First-principles data

With HSE, we obtain for KMgCuS2 (potassium magnesium copper sulfide) (P2/c, monoclinic) (under 1.5 GPa) a calculated band gap E_g of 3.6 eV.
With vdW-DF3-opt1, we obtain for Zr4SnPN2 (P-6m2) an E_f of -1.5 eV/atom.
Calculations on TiNiSi (titanium nickel silicide) (P4/nmm, tetragonal) with GGA-PBEsol yield a ρλ perpendicular to the c-axis of 23.94 10⁻¹⁶ Ω m², a ρ_0 × λ (∥ c) of 19.59 10⁻¹⁶ Ω m², a Poisson's ratio from the Hill-averaged bulk and shear moduli of 0.272, a polycrystalline longitudinal elastic wave velocity v_l of 7.293 km s⁻¹, an isotropic aggregate V_S of 4.080 km s⁻¹ and a Debye temperature derived from elastic moduli of 574.4 K.
Calculations on Bi3InSe6 (bismuth indium selenide) (R3m, rhombohedral) with HSE06+D3(BJ) yield a cell volume per atom of 26 A^3/atom.
Calculations on Zn2CaSeO6 (R-3, rhombohedral) (using the CaZn2TeO6 cell parameters) with r²SCAN yield a calculated direct gap E_g,dir of 2.422 eV.
With HISS, we obtain for ordered Cd0.5Hg0.5S (R3m, rhombohedral) (under 4.5 GPa) a softest optical mode frequency at q = 0 (negative if unstable) of 21.17 cm-1.
Calculations on Si5C (P3m1, trigonal) with GFN1-xTB (tight binding) yield a softest optical mode frequency at q = 0 (negative if unstable) of 95.03 cm-1.
With r²SCAN, we obtain for ordered ScZr0.5Ti0.5Cu4 (I4/mmm, tetragonal) a softest optical mode frequency at q = 0 (negative if unstable) of 37.67 cm-1.
Calculations on pyrite-type GeN2 (under 20 GPa) with r²SCAN yield a static dielectric constant of 13.
With GGA-PBEsol, we obtain for intermetallic MoCu4 (R-3m, rhombohedral) (remark: without LO-TO splitting) a maximum zone-center phonon frequency (no LO-TO splitting) of 251 cm-1.
With MS0, we obtain for ZrHfN2O (I4mm, tetragonal) (remark: doubtful) a harmonic mean of the directional hole effective masses of 0.704 m0.
Calculations on PbSnTeSe (P21/m) (+1.2% shear strain between [100] and [010]) with HISS+SOC yield a calculated direct gap E_g,dir of 0.628 eV, a ΔE vs. the undeformed cell of 0.351 meV atom⁻¹ and a shear stress τ of 0.302 GPa.
Calculations on CsSiH2 (C2, monoclinic) with PET-OMAD-S (machine-learned potential) yield a bulk modulus K of 9 GPa.
Calculations on NbVN2 (niobium vanadium nitride) (Pmc21, orthorhombic) with AM05 yield a cell volume per atom of 10 A^3/atom.
Calculations on intermetallic MnCo5Pt2 (I4/mmm, tetragonal) with optB86b-vdW yield an E_f of 0.0 eV/atom.
Calculations on stannite SnCdCu2Te4 with PET-OMat-S (machine-learned potential) (remark: without LO-TO splitting) yield a maximum zone-center phonon frequency (no LO-TO splitting) of 178 cm-1. In the lab, it shows a highest zone-centre phonon of 196 cm⁻¹ (powder, Raman).
Calculations on Ni2B (nickel boride) (I4/mcm, tetragonal) with rev-vdW-DF2 yield a density of electronic states g(E) within roughly 0.2 eV on either side of the Fermi level of 0.607 states/eV per atom.
Calculations on intermetallic Ta2PtPd (Cmmm, orthorhombic) (+0.5% (001) biaxial strain) with r²SCAN yield a density of electronic states g(E) within roughly 0.2 eV on either side of the Fermi level of 0.606 states/eV per atom, a mean Fermi velocity ⟨v_F⟩ of 5.664 10⁵ m/s, a ΔE vs. the undeformed cell of 1.212 meV atom⁻¹ and a mean in-plane normal stress in the tension-positive convention of 2.493 GPa.
With r2SCAN+D3(BJ)-ATM, we obtain for Sb4O7 (P-1, triclinic) an average electron effective mass of 0.84 m0.
Calculations on MgCd4Se5 (R3m) (-1.2% biaxial strain in the (0001) plane) with HSE (remark: without LO-TO splitting) yield a maximum zone-center phonon frequency (no LO-TO splitting) of 305 cm-1.
Calculations on Ti3VC2Si2 (P3m1) with MACE-MPA-0 (machine-learned potential) yield a cell volume per atom of 13 A^3/atom.
Calculations on RbTaSI3Cl (P1) with GGA-PBEsol yield a one-third of the trace of the high-frequency dielectric tensor of 5.438 and a mean long-wavelength refractive index of 2.332.
With HSE, we obtain for In2Ti2O7 (indium titanium oxide) (C2/m, monoclinic) (-3% (001) biaxial strain) a longest O–neighbour distance in the first coordination sphere of 1.885 angstrom and a strain along the (001) plane normal of 3.352 %.
Calculations on Mo2RuAl (P4mm) with PET-OMAD-S (machine-learned potential) yield a cell volume per atom of 15 A^3/atom.